LiUO2(AsO4)·4H2O [P4/n]; r2SCAN+rVV10 (remark: without LO-TO splitting); ω_max(Γ) 3541 cm^-1
Ag2ZnI4 (silver tetraiodozincate) [Pmn21]; r2SCAN+rVV10 (remark: without LO-TO splitting); ω_max(Γ) 181 cm^-1
Ga4Se3S [P63mc]; r2SCAN+rVV10 (remark: without LO-TO splitting); ω_max(Γ) 334 cm^-1; vs experimental value: Ga4Se3S (alloy, P-6m2): highest zone-centre phonon = 324.9 cm⁻¹ (300 K, Raman scattering)
Mn2(BO3)F [Pnma]; r2SCAN+U (remark: without LO-TO splitting); ω_max(Γ) 1353 cm^-1
Cs2NaCo(CN)6 (cesium sodium hexacyanocobaltate(III)) [P21/c]; DFT (r2SCAN) (remark: without LO-TO splitting); ω_max(Γ) 2215 cm^-1
Tl4V2O7 (thallium pyrovanadate) [P-3m1]; DFT (r2SCAN) (remark: without LO-TO splitting); ω_max(Γ) 896 cm^-1
Mn3TiSe6 [R3]; DFT (r2SCAN) (remark: without LO-TO splitting); ω_max(Γ) 232 cm^-1
TbAg(C2O4)(SO4)·H2O [C2/m]; r2SCAN+rVV10 (remark: has imaginary modes; without LO-TO splitting); ω_max(Γ) 3738 cm^-1
Ba2Mg17 [R-3m]; DFT (r2SCAN) (remark: without LO-TO splitting); ω_max(Γ) 284 cm^-1
double perovskite barium nickel tungstate; r2SCAN+U (remark: without LO-TO splitting); ω_max(Γ) 814 cm^-1; vs experimental value: highest zone-centre phonon = 816 cm⁻¹ (powder, Raman)
Hf2ZrPt4Sb4 [I-42m]; DFT (r2SCAN) (remark: without LO-TO splitting); ω_max(Γ) 221 cm^-1
Ba3Si2P4 [C2/c]; r2SCAN+rVV10 (remark: without LO-TO splitting); ω_max(Γ) 472 cm^-1
Rb4MnBr6 [R-3c]; r2SCAN+U+rVV10 (remark: without LO-TO splitting); ω_max(Γ) 155 cm^-1
SrMn3(CO3)4 [R32]; r2SCAN+U (remark: has imaginary modes; without LO-TO splitting); ω_max(Γ) 1488 cm^-1
half-Heusler ScRhTe; DFT (r2SCAN) (remark: without LO-TO splitting); ω_max(Γ) 224 cm^-1
CuPt-ordered InGaP2 [R3m]; DFT (r2SCAN) (remark: without LO-TO splitting); ω_max(Γ) 358 cm^-1; vs experimental value: InGaP2 (alloy, F-43m): highest zone-centre phonon = 372 cm⁻¹ (infrared transmission)
Sc2O(TeO3)2 [C2/c]; DFT (r2SCAN) (remark: has imaginary modes; without LO-TO splitting); ω_max(Γ) 773 cm^-1
RbAlF4 (rubidium tetrafluoroaluminate) [P4/mmm]; DFT (r2SCAN) (remark: without LO-TO splitting); ω_max(Γ) 675 cm^-1
CuMoTeO6 [P-421m]; r2SCAN+rVV10 (remark: has imaginary modes; without LO-TO splitting); ω_max(Γ) 968 cm^-1
Sr2BiInO6 [P21/c]; DFT (r2SCAN) (remark: without LO-TO splitting); ω_max(Γ) 652 cm^-1
MnSiO3 [P21/c]; r2SCAN+U (remark: without LO-TO splitting); ω_max(Γ) 1102 cm^-1
LiErO2 [P21/c]; DFT (r2SCAN) (remark: without LO-TO splitting); ω_max(Γ) 657 cm^-1
ZrTi2Pt4Sb4 [I-42m]; DFT (r2SCAN) (remark: without LO-TO splitting); ω_max(Γ) 265 cm^-1
SnGe(PO4)2 [C2/m]; DFT (r2SCAN) (remark: has imaginary modes; without LO-TO splitting); ω_max(Γ) 1190 cm^-1
Fe2(SeO4)3 (iron(III) selenate) [P21/c]; r2SCAN+U (remark: without LO-TO splitting); ω_max(Γ) 988 cm^-1
LaAsS [Pnma]; DFT (r2SCAN) (remark: without LO-TO splitting); ω_max(Γ) 262 cm^-1
KCO2N3 [P21/c]; DFT (r2SCAN) (remark: without LO-TO splitting); ω_max(Γ) 2241 cm^-1
Ag2BeGeO4 [I-4]; DFT (r2SCAN) (remark: without LO-TO splitting); ω_max(Γ) 809 cm^-1
Sr2Zr3O8 [C2/m]; DFT (r2SCAN) (remark: without LO-TO splitting); ω_max(Γ) 646 cm^-1
Na2V(SO4)F3 [P-1]; r2SCAN+U (remark: without LO-TO splitting); ω_max(Γ) 1228 cm^-1
Ca2ScTaO6 [P21/c]; DFT (r2SCAN) (remark: without LO-TO splitting); ω_max(Γ) 812 cm^-1
Sr5P3F [P63/mcm]; r2SCAN+rVV10 (remark: has imaginary modes; without LO-TO splitting); ω_max(Γ) 267 cm^-1